{"compound": "CaAl₂Si₂O₇(OH)₂·H₂O", "space_group": "Cmcm, no. 63", "method": "optB88-vdW", "unit cell dimension a [Å]": 5.854, "lattice parameter b [Å]": 8.863, "c [Å]": 13.207, "measured": "a = 5.854, b = 8.797, c = 13.139 Å (diffraction, on the paper's own axes)"}
{"compound": "galena (PbS)", "space_group": "Fm-3m, no. 225", "method": "BLYP", "remark": "negative for an imaginary frequency, so the structure is unstable in this method; without LO-TO splitting", "highest Γ-point phonon frequency [1/cm]": -50, "measured": "highest zone-centre phonon 65.04 cm⁻¹ (300 K, zone-centre TO phonon)"}